Calculated properties

When hexagonal MnPtGa is calculated with optB86b-vdW, the formation energy per atom is -0.43 eV/atom. When CuHg(SeO₃)₂ (space group P2₁/c) is calculated with revTPSS, the formation energy per atom is -0.62 eV/atom. When YRh2 (space group Fd-3m) is calculated with optB86b-vdW, the formation energy per atom is -0.75 eV/atom. In experiments on it, the formation enthalpy is -196.2 kJ/mol (powder, direct synthesis calorimetry at 1473 K). When delta-NbN (at the r2SCAN geometry) is calculated with RPA, the formation energy per atom is -1.05 eV/atom. As measured, NbN (phase not stated) has a formation enthalpy of -56.2 kcal/mol (298 K). When cubic Ag₂MoO₄ is calculated with SCAN, the formation energy per atom is -1.30 eV/atom. In the lab, it shows a formation enthalpy of -839.3 kJ/mol. When helvine (Be₃Mn₄Si₃O₁₂S) is calculated with B3LYP, the formation energy per atom is -2.72 eV/atom. When Ruddlesden–Popper Sr₃Ti₂O₇ is calculated with PBEsol, the formation energy per atom is -3.20 eV/atom. We ran r2SCAN0 on K₂CuNbS₄ (space group Fddd) and found that its formation energy per atom is -1.30 eV/atom. We ran PET-OMATPES (a learned potential that was trained on r2SCAN), at its own relaxed structure and not DFT's on CePt (space group Cmcm) and found that its formation energy per atom is -1.23 eV/atom. Experimentally, it has a formation enthalpy of -207.6 kJ/mol (298 K, high temperature calorimetry). We ran r2SCANh on NaAsSe2 (space group Pbca) and found that its formation energy per atom is -0.66 eV/atom. When alpha-SrTa₂O₆ is calculated with revPBE, the formation energy per atom is -2.87 eV/atom. We ran r2SCAN-L on Tl₂TeBr₆ (space group P4/mnc) and found that its formation energy per atom is -0.69 eV/atom.